With HSE06@PBE, we obtain for ZrGe5N8 [R-3m] a theoretical smallest direct gap of 2.020 eV. With MACE-MPA-0 (machine-learned potential), we obtain for RuIrSi2 [P21] a shear modulus (Hill average) of 114.2 GPa, a Young's modulus (Hill average) of 301.6 GPa, a Poisson's ratio (Hill average) of 0.321, a longitudinal speed of sound in a polycrystal of 6.247 km/s, a transverse speed of sound in a polycrystal of 3.208 km/s and an elastic Debye temperature of 454.0 K. With DFT-PBE, we obtain for SrCaNCl [R3m] an energy of formation of -1.49 eV per atom. Calculations on MoV3O8 [C2/m] (-0.75% biaxial strain in the (001) plane) with DFT-r2SCAN yield a net moment of 0.42 μB per atom. With DFT-PBE, we obtain for Mg6CuSn [Amm2] (+3% biaxial strain in the (001) plane) a density of states within about 0.2 eV of the Fermi level of 0.397 states/eV per atom and a mean in-plane stress, positive in tension of 1.552 GPa. Calculations on InGa3S4 [P3m1] with r2SCAN+D3(BJ) yield a mean electron mass of 0.54 electron masses. Calculations on CoNiGe2 [Pmc21] (+0.5% uniaxial strain along [010]) with MACE-MPA-0 (machine-learned potential) yield a volume of 13.5 Å³ per atom. With rSCAN, we obtain for argutite (germanium dioxide) (+1.5% biaxial strain in the (001) plane) a theoretical smallest direct gap of 1.636 eV. Measurements on unstrained GeO2 (rutile, P42/mnm) find a band gap of 4.68 eV. With PET-OMAD-S (machine-learned potential), we obtain for Sn3PtS8 [R-3m] (+0.8% biaxial strain in the (0001) plane) a lowest optical phonon at the zone centre (negative if imaginary) of 56.50 cm⁻¹. With DFT-PBEsol, we obtain for GeSiO4 [Imm2] (at 5 GPa) a theoretical smallest direct gap of 3.918 eV. Calculations on IrWO5 [Amm2] with DFT-PBE yield a longest distance from W to its first shell of neighbours of 2.052 Å. With LDA (VWN), we obtain for CsCl-type SiRu (on the lattice of AlRu) (remark: doubtful) a density of states within about 0.2 eV of the Fermi level of 0.126 states/eV per atom. With MACE-MPA-0 (machine-learned potential), we obtain for trigonal tellurium (remark: doubtful: it relaxed to a cell whose proportions differ from the given one's by over 8%) a shear modulus (Hill average) of 10.02 GPa, a Young's modulus (Hill average) of 27.85 GPa, an elastic constant C11 of 54.85 GPa, an elastic constant C12 of 32.11 GPa, an elastic constant C13 of 38.40 GPa and an elastic constant C33 of 48.56 GPa. As measured, it has a shear modulus of 16 GPa (trigonal), a Young's modulus of 41 GPa, a C11 of 33 GPa, a C12 of 9 GPa (single crystal, 293 K, ultrasonic), a C13 of 24.9 GPa (trigonal, single crystal, constant electric field) and a C33 of 72.2 GPa (trigonal, adiabatic). With DFT-PBEsol, we obtain for InGaAlAs3 [Cm] (-0.5% uniaxial strain along [001]) a theoretical band gap of 0.54 eV. With DFT-PBEsol, we obtain for geikielite (magnesium titanate) a static permittivity of 18.8. Measurements on it find a static permittivity of 16 (ceramic, at 1 MHz). Calculations on TaNbC2 [P-6m2] (+2.4% biaxial strain in the (11-20) plane) with DFT-PBE yield a density of states within about 0.2 eV of the Fermi level of 0.875 states/eV per atom, a mean Fermi velocity of 3.234 10⁵ m/s, an energy relative to the unstrained cell of 25.41 meV/atom and a mean in-plane stress, positive in tension of 14.04 GPa. Calculations on a sheet of NbWReS6 (+2.4% biaxial strain in its plane) with HSE06@PBE yield a theoretical smallest direct gap of 1.697 eV. With DFT-PBE, we obtain for m-zirconia (remark: doubtful: it includes the strain energy of another functional's geometry) an energy of formation of -3.45 eV per atom. Experiment gives it a formation enthalpy of -1097.5 kJ/mol (baddeleyite, 298 K). With DFT-PBEsol, we obtain for Co3NiSi8 [Cmmm] a volume of 12.6 Å³ per atom. With DFT (LDA), we obtain for an ultrathin sheet of Ti2Sn2S7Se (+3.2% uniaxial strain along a shortest lattice vector) (remark: doubtful) a work function of 6.27 eV. With DFT-PBEsol, we obtain for potassium [Im-3m] (remark: doubtful) a mean distance to the nearest neighbour of 4.510 Å, a lattice constant a of 5.208 Å and a mean distance from the K site to its 8 nearest neighbours of 4.510 Å. When it is measured, a = 5.333 Å (bcc, 293 K). Calculations on WMoTe4 [P-6m2] with rev-vdW-DF2 (remark: without LO-TO splitting) yield a top optical phonon of 282 cm⁻¹. With DFT (LDA), we obtain for rhombohedral potassium niobate [R3m] (+2% uniaxial strain along [0001]) a volume of 12.5 Å³ per atom. Experiment gives unstrained KNbO3 (P4mm) a volume of 12.98 Å³/atom (diffraction). Calculations on tetragonal perovskite barium titanate with DFT-PBE yield a lattice constant a of 3.996 Å, a lattice constant c of 4.227 Å, a density of 5.735 g/cm³, a mean distance to the nearest neighbour of 2.093 Å, a shortest distance from O to its first shell of neighbours of 1.815 Å and a longest distance from O to its first shell of neighbours of 2.009 Å. As measured, it has a = 3.995, c = 4.034 Å (tetragonal, 298 K) and a density of 6012 kg/m³, or 6.012 g/cm³. With DFT-PBEsol, we obtain for SrBeTiPb2 [P4/nmm] (+1.5% biaxial strain in the (001) plane) (remark: doubtful) a density of states within about 0.2 eV of the Fermi level of 0.743 states/eV per atom and a largest spin moment on one atom of 0.764 μB. With WC, we obtain for a sheet of Zn2PBr a lowest optical phonon at the zone centre (negative if imaginary) of 46.46 cm⁻¹. Calculations on Ti3CN2 [Immm] (-2.4% biaxial strain in the (010) plane) with DFT-PBEsol yield a density of states within about 0.2 eV of the Fermi level of 0.337 states/eV per atom, an energy relative to the unstrained cell of 26.33 meV/atom and a mean in-plane stress, positive in tension of -19.25 GPa. Calculations on B2 zirconium cobalt with DFT-r2SCAN yield a density of states within about 0.2 eV of the Fermi level of 0.538 states/eV per atom, a mean Fermi velocity of 5.376 10⁵ m/s, a spin polarisation near the Fermi level of 58.06 % and a largest spin moment on one atom of 1.446 μB. With MACE-MPA-0 (machine-learned potential), we obtain for Ti2WMoSi4 [Pmm2] (remark: doubtful: it relaxed to a cell whose proportions differ from the given one's by over 8%) a lowest optical phonon at the zone centre (negative if imaginary) of -120.1 cm⁻¹. Calculations on hexagonal lithium antimonide with WC yield a volume of 19.7 Å³ per atom. Experiment gives it a volume of 19.88 Å³/atom (diffraction). Calculations on YGaPSb [Pmm2] with DFT (LDA) yield a density of states within about 0.2 eV of the Fermi level of 0.344 states/eV per atom and a mean Fermi velocity of 3.922 10⁵ m/s. With optB88-vdW, we obtain for zirconium diselenide [Fm-3m] (remark: doubtful) a density of states within about 0.2 eV of the Fermi level of 0.436 states/eV per atom.